{"compound": "ε-tantalum nitride", "space_group": "P-62m, hexagonal", "experiment": "volume 11.34 Å³/atom (diffraction)", "method": "r2SCAN+SOC", "volume [Å³ per atom]": 11}
{"compound": "hafnium tantalum niobium carbide (HfTaNbC3)", "space_group": "Imm2, orthorhombic", "method": "r2SCAN+D3(BJ)", "volume [Å³ per atom]": 11}
{"compound": "ordered Zr0.5Ti0.5N", "space_group": "P4/mmm, tetragonal", "method": "PET-OMat-S (machine-learned potential)", "volume [Å³ per atom]": 11}
{"compound": "lithium gallium telluride", "space_group": "R3m, rhombohedral", "method": "PET-OMat-S (machine-learned potential)", "volume [Å³ per atom]": 31}
{"compound": "yttrium titanium cadmium silicide (YTiCdSi2)", "space_group": "P3m1, trigonal", "method": "PET-OMat-S (machine-learned potential)", "volume [Å³ per atom]": 21}
{"compound": "Hg4TeSe3", "space_group": "P-43m", "method": "DFT (LDA)", "volume [Å³ per atom]": 30}
{"compound": "intermetallic Mg5Al2", "space_group": "C2/m, monoclinic", "method": "DFT-PBE", "volume [Å³ per atom]": 21}
{"compound": "Sn4As3", "space_group": "R-3m", "experiment": "volume 24.76 Å³/atom (diffraction)", "method": "DFT-PBEsol", "volume [Å³ per atom]": 25}
{"compound": "low-temperature Ni3Sn2", "method": "DFT-PBE", "volume [Å³ per atom]": 15}
{"compound": "L12 MnPt3", "space_group": "Pm-3m, cubic", "experiment": "volume 14.80 Å³/atom (diffraction)", "method": "MACE-MPA-0 (machine-learned potential)", "volume [Å³ per atom]": 15}
{"compound": "tantalum pentoxide", "space_group": "Cmmm, orthorhombic", "experiment": "Ta2O5 (Pmmm): volume 12.73 Å³/atom (diffraction)", "method": "SevenNet-0 (machine-learned potential)", "volume [Å³ per atom]": 14}
{"compound": "InGaN2", "space_group": "Cm", "method": "DFT-PBEsol", "volume [Å³ per atom]": 13}
{"compound": "RuIr2Si6", "space_group": "I4/mmm", "method": "DFT-PBEsol", "volume [Å³ per atom]": 15}
{"compound": "SnSiGe2O8", "space_group": "P-1", "method": "MACE-MPA-0+D3(BJ) (machine-learned potential)", "volume [Å³ per atom]": 9}
{"compound": "magnesium metavanadate", "space_group": "Amm2, orthorhombic", "experiment": "MgV2O6 (C2/m): volume 11.28 Å³/atom (diffraction)", "method": "PBE+U", "volume [Å³ per atom]": 15}
{"compound": "intermetallic Ti3NbCo8", "space_group": "P-4m2, tetragonal", "method": "SevenNet-l3i5 (machine-learned potential)", "volume [Å³ per atom]": 12}
{"compound": "silver telluride (AgTe3)", "space_group": "Im-3m, cubic", "experiment": "AgTe3 (R3m): volume 28.44 Å³/atom (diffraction)", "method": "DFT-PBEsol", "volume [Å³ per atom]": 27}
{"compound": "Mn", "space_group": "Fm-3m", "experiment": "Mn (I-43m): volume 12.20 Å³/atom (diffraction)", "method": "DFT-PBE", "remark": "doubtful", "volume [Å³ per atom]": 11}
{"compound": "intermetallic RuAl2", "space_group": "P-3m1, trigonal", "method": "DFT-PBEsol", "volume [Å³ per atom]": 15}
{"compound": "cubic SrSnO3", "space_group": "Pm-3m", "experiment": "SrSnO3 (Pnma): volume 13.13 Å³/atom (diffraction)", "method": "PBE+D3(BJ)", "volume [Å³ per atom]": 14}
{"compound": "ordered W0.75Mo0.25N", "space_group": "Pmn21, orthorhombic", "method": "DFT (LDA)", "volume [Å³ per atom]": 10}
{"compound": "InSc2GaAl2N6", "space_group": "Cm, monoclinic", "method": "DFT-PBE", "volume [Å³ per atom]": 13}
{"compound": "vanadium boride (V3B2)", "space_group": "P4/mbm, tetragonal", "experiment": "volume 10.02 Å³/atom (diffraction)", "method": "DFT-PBEsol", "volume [Å³ per atom]": 10}
{"compound": "Al", "space_group": "C2/m", "experiment": "Al (Fm-3m): volume 16.41 Å³/atom (diffraction)", "method": "MEAM (force field)", "volume [Å³ per atom]": 17}